Calculated properties

Formula	Symmetry	Case	Method	Remark	Result	experiment
Cu2NF	#115	substitutional O on the F site, 25% O	PBEsol+D3(BJ)	-	D(E) averaged from about 0.4 eV below to about 0.4 eV above EF 0.366 states/eV per atom	-
In5P4As	#44	-	HSE06@PBE	-	theoretical direct band gap 0.824 eV	-
CdZnTe2	#156	neutral missing Te atom (next to 1 Cd and 3 Zn), 36-atom cell	HSE06@PBE	-	theoretical largest Eg near the Fermi energy 1.489 eV; theoretical highest occupied to lowest unoccupied eigenvalue gap 1.489 eV	-
ellisite (Tl3AsS3)	#160	-	PET-MAD-S 1.6 (machine-learned potential)	-	mean atomic volume 27.8 Å3/atom	volume 26.41 Å³/atom (diffraction)
Cu2ZnGeTe4	#82	neutral Ge-on-Zn antisite, under +0.8% of biaxial strain in the (001) plane, 40-atom cell	HSE	doubtful	theoretical largest Eg near the Fermi energy 0.318 eV; theoretical highest occupied to lowest unoccupied eigenvalue gap 0.318 eV; total spin moment ms of the cell 0.000 Bohr magnetons	-
hexagonal Na3Bi	P63/mmc	(0001) surface, 19.3 Å film	HSE	-	electron affinity (EA) 2.73 eV	-
(010)-oriented MgCd3O4 surface	#8	8.9 Å film	GGA-PBE	-	surface energy 0.78 J/m²	-
chalcopyrite copper indium telluride	-	-	CHGNet 0.3.0 (machine-learned potential)	-	Voigt–Reuss–Hill shear modulus 1.67 GPa; Hill-averaged Young's modulus 4.94 GPa; C11 43.70 GPa; C12 41.64 GPa; C13 39.88 GPa; C33 41.94 GPa	Young's modulus 64 GPa (chalcopyrite, ultrasound)
SrAgSeF	#129	-	GGA-PBE	-	bulk modulus 52 GPa	-
(11-20)-oriented WZ indium phosphide surface	-	14.7 Å film	HSE06@PBE	-	valence band maximum below the vacuum level 5.61 eV	InP (phase not stated): ionisation energy 5.69 eV (photothreshold)
Mo6GaAl	#200	substitutional Zn on the Ga site, 1 in 4	GGA-PBEsol	-	a 4.911 Å; average nearest-neighbor distance at the 12-coordinate dopant site 2.741 Å; relative change in mean atomic volume -0.101 %	-
(11-20)-oriented Ce2NAs surface	#166	3.8 Å film	GGA-PBEsol	-	surface energy 1.06 J/m²	-